Computed values

crystal	symmetry	system	measured	method	remark	result
ilmenite LiNbO₃	-	rhodium replacing niobium, 1 of 8 replaced	-	PBEsol+SOC	-	total spin magnetic moment of the cell 1.968 μB; highest spin moment of any atom 0.968 μB; largest single-atom μ_orb (magnitude) 0.234 μB
rhombohedral Ta₆Zn₇	#166	(101̄1) facet, 12.8 Å thick layer	-	r²SCAN+SOC	doubtful: it includes the strain energy of another functional's geometry	surface formation energy 2.60 J/m²
monoclinic Sr₂Mo₃WS₁₂	#5	-	-	PET-OMAD-S (machine-learned potential)	-	E_f -0.86 eV/atom
tetragonal Bi₂O₂Te	#139	lead replacing bismuth, 1 of 10 replaced	-	GGA-PBEsol	doubtful: the cell isn't fully relaxed	near-Fermi-level density of states (DOS, window half-width ≈ 0.4 eV) 0.184 states/eV per atom
tetragonal CaCu₆Si₂	#123	neutral calcium on the silicon site, 36-atom simulation cell, with respect to the elemental phases	-	SevenNet-0 (machine-learned potential)	-	formation energy 2.50 eV
orthorhombic Al₄NP₂As	#25	neutral phosphorus vacancy (site 2 of 2), 32-atom supercell	-	DD-r²SCANH	-	calculated widest band gap in the vicinity of the Fermi level 0.861 eV; calculated HOMO-LUMO gap 0.861 eV; total spin magnetic moment of the cell 1 μB; highest spin moment of any atom 0.041 μB
gamma-GaSe	#160	platinum replacing gallium (site 1 of 2), 1 of 14 replaced	-	rVV10	-	total spin magnetic moment of the cell 1 μB; highest spin moment of any atom 0.317 μB
Ruddlesden-Popper Ba2SnO4	I4/mmm	-	volume = 16.17 Å³/atom (diffraction)	HSE	-	volume 16.3 Å³/atom
trigonal Ba₃Hf₂VO₉	#164	-	-	r²SCAN	doubtful	near-Fermi-level density of states (DOS, window half-width ≈ 0.4 eV) 0.109 states/eV per atom
rhombohedral Mg₂LaAu₄Zn	#166	(101̄0) facet, 5.2 Å thick layer	-	r²SCAN	-	calculated energy gap 0.00 eV
rhombohedral Ti₂WC₂	#160	-	-	PET-OMat-S (machine-learned potential)	-	shear modulus (VRH average) 129.4 GPa; Young's modulus E in the Hill approximation 326.2 GPa; C11 435.4 GPa; C12 117.0 GPa; C13 134.4 GPa; C33 403.4 GPa
Ti10Ge3Si3	Amm2	Sb substituting for Si (site 2 of 2), 1 in 6	-	r²SCAN+SOC	-	near-Fermi-level density of states (DOS, window half-width ≈ 0.4 eV) 0.685 states/eV per atom
rhombohedral Zn₄SSe₂Te	#160	(112̄0) facet, 8.0 Å thick layer	-	GGA-PBEsol	-	conduction band minimum below the vacuum level 3.68 eV
tetragonal La₅AgIn₄	#123	-	-	GGA-PBEsol	-	bulk elastic modulus 50 GPa
monoclinic ZrMo₂Se₄Te₂	#8	two-dimensional structure, 1-layer	-	r²SCAN+D3(BJ)	-	cleavage energy Ecl 0.42 J/m²
monoclinic CdPbAsP	#9	(0 1 0) facet, 8.6 Å thick layer	-	GGA-PBEsol	-	calculated energy gap 0.45 eV